3C-GaP by PET-OMAD-S (machine-learned potential) => G_VRH 45.00 GPa, Hill Young's modulus E_H 113.3 GPa, C11 118.9 GPa, C12 58.17 GPa, C44 58.56 GPa, isotropic Poisson ratio (VRH) 0.259 [measured: shear modulus 56.5 GPa, Young's modulus 139 GPa (polycrystal, 298 K), C11 140.5 GPa (zinc blende, 300 K), C12 62.5 GPa (cubic, single crystal), C44 70.3 GPa (298 K), Poisson's ratio 0.31 (single crystal)]
trigonal C2 Si1 Ti1 (No. 156) by PET-MAD-S 1.6 (machine-learned potential) => G_VRH 97.26 GPa, Hill Young's modulus E_H 249.0 GPa, C11 355.0 GPa, C12 126.8 GPa, C13 127.8 GPa, C33 248.3 GPa
hexagonal close-packed Y, at p = 2 GPa by PET-OMAD-S (machine-learned potential) => G_VRH 21.83 GPa, Hill Young's modulus E_H 55.60 GPa, C11 68.76 GPa, C12 23.71 GPa, C13 28.17 GPa, C33 71.41 GPa [measured: Y (P63/mmc) at ambient pressure: C12 28.5 GPa (single crystal, 300 K); Y (hcp, P63/mmc) at ambient pressure: C11 77.9 GPa (single crystal, 300 K), C33 76.9 GPa (single crystal, 300 K); Y (hexagonal, P63/mmc) at ambient pressure: Young's modulus 63.5 GPa, C13 20 GPa (single crystal, 298 K); Y (α, P63/mmc) at ambient pressure: shear modulus 25.5 GPa]
Mg2Si (Fm-3m) by PBEsol => G_VRH 46.90 GPa, Hill Young's modulus E_H 110.3 GPa, C11 119.7 GPa, C12 25.22 GPa, C44 46.68 GPa, isotropic Poisson ratio (VRH) 0.176 [measured: shear modulus 47.6 GPa (Voigt average from measured stiffnesses), Young's modulus 117 GPa, C11 121 GPa, C12 22 GPa, C44 46.4 GPa (sound velocities), Poisson's ratio 0.18]
AlSb (F-43m) by PBE => G_VRH 28.83 GPa, Hill Young's modulus E_H 72.45 GPa, C11 76.73 GPa, C12 36.03 GPa, C44 36.41 GPa, isotropic Poisson ratio (VRH) 0.257 [measured: shear modulus 33 GPa (polycrystal, 298 K), Young's modulus 83 GPa (polycrystal, 298 K), C11 87.69 GPa (single crystal, 298 K), C12 44.27 GPa (single crystal, 300 K), C44 41.55 GPa (sphalerite, 300 K, ultrasonic wave propagation), Poisson's ratio 0.33 (zincblende)]
AuPd2In (P-3m1), on the lattice of AuAg2In by PET-MAD-S 1.6 (machine-learned potential) => G_VRH 24.17 GPa, Hill Young's modulus E_H 66.49 GPa, C11 119.1 GPa, C12 76.13 GPa, C13 67.66 GPa, C33 142.7 GPa
wurtzite HgS by PBEsol => G_VRH 15.68 GPa, Hill Young's modulus E_H 43.26 GPa, C11 82.42 GPa, C12 52.66 GPa, C13 43.65 GPa, C33 92.52 GPa
trigonal Al1 N3 Sc2 (No. 164) by PBEsol => G_VRH 157.6 GPa, Hill Young's modulus E_H 383.4 GPa, C11 452.4 GPa, C12 124.8 GPa, C13 97.32 GPa